Calculated properties

BiBa4O6 (space group R-3c) by BLYP => computed energy gap 0.00 eV
ordered Cd0.375Mg0.625S0.5Se0.5 (space group P3m1) by HSE06 => computed energy gap 2.36 eV
alpha-tetrathiafulvalene (C6H4S4) (space group P21/c), at 4 GPa by DD-r2SCANH => computed energy gap 2.30 eV
Pt2ZrSe3Te3 (space group P31m), on the lattice of TiPt2Se3Te3 by HSE06+D3(BJ) (remark: doubtful) => computed energy gap 0.35 eV
Nb8Fe (space group Fmmm), at 2 GPa by r2SCAN+rVV10 => computed energy gap 0.00 eV
CoTa7 (space group Pm-3) by OFR2 => computed energy gap 0.00 eV
PtHfS3Te (space group P3m1) by LDA => computed energy gap 0.17 eV
CoKC4O4 (space group I-4) by HSE06 => computed energy gap 4.93 eV
C10H8Br2Cl2Bi2Pt (space group P-1) by HSE06+D3(BJ) => computed energy gap 0.48 eV
argentic fluoride (AgF2) (space group Immm), +3% biaxial strain in the (010) plane by r2SCAN+D3(BJ) => computed energy gap 0.00 eV [measured: unstrained AgF2 (alpha-AgF2, Pbca): band gap 2.2 eV (ceramic, spectroscopic ellipsometry)]
In2O2Te (space group I4/mmm), on the lattice of Bi2O2Te by SCAN+rVV10 => computed energy gap 0.00 eV
Cd3SnS3Se (space group P4/mmm) by PBEsol => computed energy gap 0.00 eV
SnIn2Cu4 (space group R-3m) by vdW-DF-cx => computed energy gap 0.00 eV
Fr3HBr2 (space group P-3m1) by PBEsol => computed energy gap 2.48 eV
V4N3 (space group R-3m), on the lattice of Ti4N3 by PBEsol+DMFT => computed energy gap 0.00 eV
CdRb2Ge (space group Cmcm) by r2SCAN => computed energy gap 0.37 eV
CaCr2O5 (space group P21/m) by PBEsol (remark: not the ground state) => computed energy gap 0.00 eV
Hf4SnS6Se4 (space group P3m1), at 0.5 GPa by HSE06+D3 => computed energy gap 1.26 eV
Sn3Pt2IrRu3Ti3 (space group Imm2), +1.5% uniaxial strain along [100] by PBEsol => computed energy gap 0.00 eV
K2CsF3 (space group P-3m1) by HSE06 => computed energy gap 7.75 eV
C3H9Br2IO (space group C2/c) by PBEsol0 (remark: doubtful: the k-points may have missed a band edge, or a crossing of bands) => computed energy gap 4.09 eV
Au4Al4TeSe7 (space group Pm) by HSE06 => computed energy gap 2.47 eV
AuBiS2 (space group R-3m) by PBEsol+D3(BJ) => computed energy gap 0.00 eV
Co2AlGe (space group Fm-3m) by rSCAN => computed energy gap 0.00 eV
IrTiY2Si2 (space group P-4m2) by HSE06 => computed energy gap 0.00 eV
Al2Co2Ge (space group P-3m1) by LDA (VWN) => computed energy gap 0.00 eV
GeSi5 (space group C222), +1.5% biaxial strain in the (001) plane by PBE0 => computed energy gap 1.50 eV
IrZrLiSi (space group F-43m) by r2SCAN => computed energy gap 1.71 eV
Pt3SnS8 (space group C2/m) by PBE0 => computed energy gap 2.12 eV
TiTaSi (space group P4/nmm), on the lattice of ZrTiSi by PBEsol => computed energy gap 0.00 eV
Al2Co3Se6 (space group R3), spins 120° order by WC => computed energy gap 0.00 eV
ordered PbSe0.5S0.5 (space group P4/mmm), +4.5% shear strain between [001] and [110] by LDA (VWN) (remark: doubtful: the gap is so narrow that the bands may be crossed or inverted) => computed energy gap 0.04 eV [measured: unstrained PbSe0.5S0.5 (alloy, Fm-3m): band gap 0.33 eV (300 K)]